Calculated properties

Task: estimate the PBEsol+DMFT result for Co3 Fe1 Mn1 Ni2 Pt1 [P2/m, no. 10] ((001) plane strained biaxially by +3.6%).
Answer: theoretical VBM–CBM gap 0.00 eV

Q: What does DFT-r2SCAN give for A15 Cr3Si?
A: The V/N is 11.2 Å^3/atom.
When it is measured, the volume is 11.81 Å³/atom (diffraction).

Task: estimate the HISS result for B1 La1 Pd3 [Pm-3m, no. 221].
Answer: N(E) within ~0.2 eV of E_F 0.618 states/eV per atom

Task: estimate the HLE17 result for Cd1 Hg1 S4 Zn2 [I-42m, no. 121].
Answer: directionally averaged hole effective mass (harmonic mean) 0.456 mₑ

Q: What does DFT-r2SCAN give for La2 P1 Pt8 [Amm2, no. 38] (+0.8% [100] uniaxial strain)?
A: The longest P bond length in the first coordination shell is 2.454 Å and the average transverse strain is -0.262 %.

Q: What does HSEsol+SOC give for C1 Mo2 Zn1 [R-3m, no. 166]?
A: The V/N is 13.0 Å^3/atom.

Task: estimate the PET-OMat-S (machine-learned potential) result for C3 Cr1 Si1 Ti1 [P3m1, no. 156] (using the WTiSiC3 cell parameters).
Answer: Voigt–Reuss–Hill shear modulus 64.68 GPa, Young's modulus (Voigt–Reuss–Hill average) 167.8 GPa, second-order elastic constant C11 280.8 GPa, second-order elastic constant C12 88.42 GPa, second-order elastic constant C13 61.65 GPa and second-order elastic constant C33 257.6 GPa

Task: estimate the PET-MAD-S 1.6 (machine-learned potential) result for Ag4 Ba2 Cu1 Ge3 [P-4m2, no. 115].
Answer: Voigt–Reuss–Hill shear modulus 19.48 GPa, Young's modulus (Voigt–Reuss–Hill average) 52.87 GPa, second-order elastic constant C11 101.7 GPa, second-order elastic constant C12 29.70 GPa, second-order elastic constant C13 51.14 GPa and second-order elastic constant C33 87.72 GPa

Task: estimate the N12-SX result for Al1 As3 Ga5 Sb3 [P3m1, no. 156].
Answer: theoretical VBM–CBM gap 0.31 eV

Q: What does DFT-r2SCAN give for Sc5Bi4S [Immm]?
A: The N(E) within ~0.2 eV of E_F is 0.301 states/eV per atom.

Q: What does PET-MAD-S 1.6+D3(BJ) (machine-learned potential) give for C5H3I2N [Fmm2]?
A: The V/N is 15.9 Å^3/atom.
Experimentally, it has a volume of 16.30 Å³/atom (148 K, diffraction).

Q: What does DFT-PBEsol give for Mn4 Pb1 Sc4 Si3 [I4mm, no. 107] (ferromagnetic (101) planes stacked antiferromagnetically) (remark: doubtful: the cells may differ in a second way, such as a distortion that only some of them made, so their differences needn't come from the stated change)?
A: The V/N is 16.3 Å^3/atom.

Q: What does DFT-PBEsol give for In4BiSe3 [I4/mmm] (on the lattice of In4BiTe3)?
A: The N(E) within ~0.2 eV of E_F is 0.436 states/eV per atom.

Task: estimate the SCAN result for Al1 Pb1 Ti6 [P-6m2, no. 187] (remark: doubtful: the average over energy may be far from the value at the Fermi level itself, and can even change the other way).
Answer: N(E) within ~0.2 eV of E_F 0.829 states/eV per atom

Q: What does MACE-MPA-0 (machine-learned potential) give for Cu2 O4 Pd1 Pt1 [P2/m, no. 10] (-3% [001] uniaxial strain)?
A: The elastic strain energy is 4.956 meV per atom and the longitudinal stress in uniaxial tension (+) or compression (−) is -4.505 GPa.

Task: estimate the PET-OMat-S (machine-learned potential) result for Al2 Co2 Ni1 Ru1 [P3m1, no. 156].
Answer: V/N 12.1 Å^3/atom